Simulation summary

MACE-MPA-0 (machine-learned potential) predicts that RhNiAg2 (space group P4/mmm) has an atomic volume of 15.2 Å3/atom.
DFT-PBEsol gives AlB2-type ZrB2 (space group P6/mmm) an E_form of -1.08 eV per atom. When it is measured, the formation enthalpy is -326.6 kJ/mol (AlB2 type (C32)).
revPBE gives LiI (space group Fm-3m) a calculated smallest valence-to-conduction band gap at the same k-point of 4.641 eV. In the lab, it shows a band gap of 6.1 eV (NaCl structure).
DFT-PBE predicts that T2-Al₂MgC₂ (uniaxial [11-20] strain of +1%) has a calculated smallest valence-to-conduction band gap at the same k-point of 2.853 eV.
DFT-PBEsol gives wurtzite boron phosphide (under biaxial strain of -3.6% in the (11-20) plane) an incompressibility of 213 GPa. As measured, unstrained BP (F-43m) has a bulk modulus of 172 GPa.
DFT (LDA) predicts that Cd₂CaP₂ (space group P-3m1, No. 164) (under biaxial strain of +1.2% in the (0001) plane) has an atomic volume of 21.2 Å3/atom. In the lab, unstrained Cd2CaP2 (P-3m1) shows a volume of 22.28 Å³/atom (diffraction).
PET-OMat-S (machine-learned potential) predicts that ordered Li₂Se₀.₅S₀.₅ (space group R-3m, No. 166) (2/2 SL) has a directionally averaged lattice thermal conductivity κ_L at 300 K of 5.677 W m⁻¹ K⁻¹, a κ_lat ⊥ c at 300 K of 6.710 W m⁻¹ K⁻¹, a phonon thermal conductivity along the c-axis at 300 K of 3.611 W m⁻¹ K⁻¹ and a mean κ_lat of the monoisotopic crystal at T = 300 K of 5.919 W m⁻¹ K⁻¹.
PBE+D3 gives rock-salt silicon carbide (space group Fm-3m, No. 225) a D(E) averaged from about 0.2 eV below to about 0.2 eV above E_F of 0.144 states/eV per atom.